DFT results

* tungsten digermanide [I4/mmm, #139], +0.75% axial strain in the [100] direction: PET-OMAD-S (machine-learned potential) mean atomic volume 15.0 Å³/atom
* Pd4V3 [P6/mmm, #191]: vdW-DF-cx mean atomic volume 13.8 Å³/atom
* Al3PtTa2 [P3m1, #156]: r²SCAN mean atomic volume 16.4 Å³/atom
* spinel MgO4Ti2, ε_biax = +1% in the (110) plane: GGA-PBEsol mean atomic volume 10.8 Å³/atom
* Cd4S5Zn [I-4m2, #119]: GGA-PBEsol mean atomic volume 23.5 Å³/atom
* MgO4 [P2/m, #10]: r2SCAN+D3(BJ) mean atomic volume 11.6 Å³/atom
* B2PSb [R3m], +1% uniaxial strain along [0001]: GGA-PBEsol mean atomic volume 14.8 Å³/atom
* Pb3SeTe3Zn [Amm2, #38]: rev-vdW-DF2 mean atomic volume 33.7 Å³/atom
* N2Ti3W [Imma, #74]: optB88-vdW mean atomic volume 12.3 Å³/atom
* CaHgSe2 [R-3m, #166]: SevenNet-l3i5 (machine-learned potential) mean atomic volume 25.9 Å³/atom
* Br2Se2Zr [C2/m, #12], ε_biax = -3.6% in the (001) plane: HSE06+D3 mean atomic volume 27.1 Å³/atom
* AuAgO2 [Pmna]: DFT-LDA (remark: doubtful: it relaxed to a cell whose proportions differ from the given one's by over 8%) mean atomic volume 13.8 Å³/atom
* niobium(II) sulfide [P-6m2, #187], ε_biax = +1% in the (10-10) plane: GGA-PBEsol mean atomic volume 15.3 Å³/atom [experiment: unstrained NbS (P-6m2): volume = 15.55 Å³/atom (diffraction)]
* AlB2-type TiB2 [P6/mmm]: PET-MAD-S 1.6 (machine-learned potential) mean atomic volume 8.5 Å³/atom [experiment: volume = 8.59 Å³/atom (diffraction)]
* indium mononitride, -2.4% axial strain in the [11-20] direction: DFT-LDA mean atomic volume 15.0 Å³/atom [experiment: unstrained InN (P63mc): volume = 15.39 Å³/atom (diffraction)]
* Au3Pd [P63/mmc, #194]: r2SCAN+rVV10 mean atomic volume 16.6 Å³/atom
* NaAlPb2O6 [R3]: SCAN mean atomic volume 12.1 Å³/atom
* Nb4Ta3 [I4/mmm, #139], ε_biax = +1.5% in the (110) plane: HSEsol mean atomic volume 17.7 Å³/atom
* CaN6Sr2Zr3 [C2/m, #12]: HSE03 mean atomic volume 14.1 Å³/atom
* CaGe2Rh2 [I4/mmm, #139]: DFT-LDA mean atomic volume 17.1 Å³/atom
* CdGaSc2 [Fm-3m, #225]: r²SCAN mean atomic volume 20.2 Å³/atom
* YCd2SbO6 [R3]: SevenNet-0 (machine-learned potential) mean atomic volume 13.7 Å³/atom
* 1T-hafnium(IV) sulfide, P = 8 GPa: HSE06+D3 mean atomic volume 19.2 Å³/atom
* Cu2GeMgSe4 [I-42m, #121], +3% axial strain in the [001] direction: PET-OMat-S (machine-learned potential) mean atomic volume 23.5 Å³/atom